Computed values

We ran PET-OMAD-S (machine-learned potential) on monoclinic Cd3Zn3STe5 (space group Cm, monoclinic) (-1% equibiaxial strain in (001)) and found that its strain energy per atom is 1.657 meV per atom and its mean biaxial stress (tension positive) is -0.904 GPa. We ran PBE+D3(BJ) on hexagonal AlBNP (space group P-6m2, hexagonal) and found that its mean atomic volume is 14 Å3/atom. When tetragonal barium titanate (space group I4/m, tetragonal) (+1% equibiaxial strain in (001)) is calculated with DFT (r2SCAN), the mean atomic volume is 15 Å3/atom. Measurements on unstrained BaTiO3 (R3m) find a volume of 12.85 Å³/atom (diffraction). When tetragonal WMoO6 (space group P4/nmm, tetragonal) (10 GPa) is calculated with DFT (r2SCAN), the calculated E_g is 0.5 eV. When orthorhombic SrBiO2I (space group Cmcm, orthorhombic) (+1% equibiaxial strain in (010)) is calculated with DFT (PBEsol), the mean atomic volume is 23 Å3/atom. As measured, unstrained SrBiO2I (Cmcm) has a volume of 22.80 Å³/atom (diffraction). When tetragonal Sr2ZrMnO6 (space group P4/mmm, tetragonal) is calculated with WC (remark: not the ground state), the net magnetization is 0.3 μB/atom. We ran DFT (PBE) on stishovite (SiO2) (space group P42/mnm) (+2.4% uniaxial strain along [110]) and found that its calculated minimum direct energy gap is 4.810 eV. Experiment gives unstrained SiO2 (P42/mnm) an optical gap of 8.75 eV (single crystal, 290 K, optical absorption threshold). When alpha-LiH2N (space group I-4, tetragonal) (+2.25% shear deformation between [001] and [110]) is calculated with PBE+D3(BJ), the conduction-band effective mass is 0.56 m₀. We ran DFT (r2SCAN) on wurtzite SiGe (space group P63mc) and found that its calculated E_g is 0.7 eV. Experiment gives Si0.5Ge0.5 (alloy, amorphous) an optical gap of 1.45 eV (film, hydrogenated a-Si,Ge:H, about 50 at.% Ge, glow discharge, Tauc plot). We ran MACE-MPA-0 (machine-learned potential) on hexagonal Ti3CrW2N6 (space group P-6, hexagonal) and found that its mean atomic volume is 10 Å3/atom. We ran SevenNet-0 (machine-learned potential) on MnFeNi2 (space group Pmmm) (+2.4% biaxial strain in the (001) plane, other dimensions held) (remark: not the ground state) and found that its strain energy per atom is 11.69 meV per atom and its mean biaxial stress (tension positive) is 6.380 GPa. When monoclinic HfZrNb2O8 (space group P2/m, monoclinic) (uniaxial [010] strain of +1.5%) is calculated with PET-OMAD-S (machine-learned potential), the strain energy per atom is 1.655 meV per atom and the uniaxial normal stress (compression negative) is 3.311 GPa. When NbRu2Co (space group P4/mmm) is calculated with DFT (PBEsol), the mean atomic volume is 13 Å3/atom. When rhombohedral cadmium chloride (space group R-3m, rhombohedral) is calculated with HSE06@PBE, the calculated minimum direct energy gap is 4.987 eV. Measurements on it find a band gap of 6.4 eV (single crystal, near-normal-incidence reflectance). When NiAs-type MgTe (space group P63/mmc) (+2% biaxial strain in the (10-10) plane) is calculated with DFT (r2SCAN), the lowest zone-centre optic mode frequency (negative when imaginary) is 85.95 1/cm. When a sheet of Al2TeSe is calculated with DFT-LDA, the mean 2D Young's modulus is 68.07 N/m. When rhombohedral Sc2LaAlO6 (space group R3, rhombohedral) is calculated with SevenNet-0 (machine-learned potential), the mean atomic volume is 12 Å3/atom. When monoclinic Ge6SiC5 (space group Cm, monoclinic) is calculated with DFT (PBEsol), the mean atomic volume is 13 Å3/atom. When tetragonal Sr3ZrTi2O9 (space group P4/mmm, tetragonal) (+1% equibiaxial strain in (110)) is calculated with MACE-MPA-0 (machine-learned potential), the mean atomic volume is 13 Å3/atom. We ran PET-OMat-S (machine-learned potential) on trigonal Sb2GaP2As (space group P3m1, trigonal) (remark: without LO-TO splitting) and found that its top zone-centre optical mode is 334 1/cm. When tetragonal AlBP2 (space group P-4m2, tetragonal) is calculated with DFT (PBEsol), the lowest zone-centre optic mode frequency (negative when imaginary) is 180.1 1/cm. We ran DFT-LDA on monoclinic Sn2GeSi5 (space group Cm, monoclinic) (remark: doubtful: it includes the strain energy of another functional's geometry) and found that its ΔE_f is 0.1 eV per atom. We ran PBE+rVV10L on trigonal Mo2S2SeTe (space group P3m1, trigonal) (+0.5% equibiaxial strain in (0001)) and found that its directionally averaged hole effective mass (harmonic mean) is 1.052 m₀, its strain energy per atom is 0.640 meV per atom and its mean biaxial stress (tension positive) is 1.065 GPa. We ran DFT (PBEsol) on orthorhombic titanium orthosilicate (space group Cmmm, orthorhombic) and found that its directionally averaged hole effective mass (harmonic mean) is 1.792 m₀. When cubic zirconium monosilicide (space group F-43m, cubic) (12 GPa) is calculated with DFT (PBEsol), the lattice parameter a is 5.724 Å, the D_calc is 4.225 g/cm3, the average nearest-neighbor distance is 2.479 Å and the mean bond length between the Zr site and its 4 nearest neighbours is 2.479 Å. Experiment gives ZrSi (B27 orthorhombic, Pnma) at ambient pressure a density of 5.56 g/cm³. We ran PBE+U on rhombohedral Sr3IrCrO6 (space group R-3c, rhombohedral) and found that its ΔE_f is -2.5 eV per atom. We ran DFT (PBEsol) on orthorhombic Ge3SSe2 (space group Immm, orthorhombic) (remark: without LO-TO splitting) and found that its top zone-centre optical mode is 190 1/cm. We ran PET-OMAD-S (machine-learned potential) on orthorhombic Sb2WSe6 (space group Aea2, orthorhombic) and found that its lowest zone-centre optic mode frequency (negative when imaginary) is -43.51 1/cm. When Ba-122 (Ba122) is calculated with DFT (r2SCAN), the DOS near E_F (about ±0.2 eV) is 0.619 states/eV per atom. We ran DFT (PBEsol) on orthorhombic HfZrTi2O8 (space group C222, orthorhombic) and found that its maximum first-shell Zr–neighbour separation r_max is 2.160 Å. We ran PET-MAD-S 1.6 (machine-learned potential) on SnSc2HfO6 (space group P4/mmm) (at 6 GPa) and found that its mean atomic volume is 12 Å3/atom. When rhombohedral MgZnTi2O6 (space group R3, rhombohedral) (-0.5% equibiaxial strain in (0001)) is calculated with PET-MAD-S 1.6 (machine-learned potential), the strain energy per atom is 0.645 meV per atom and the mean biaxial stress (tension positive) is -2.023 GPa.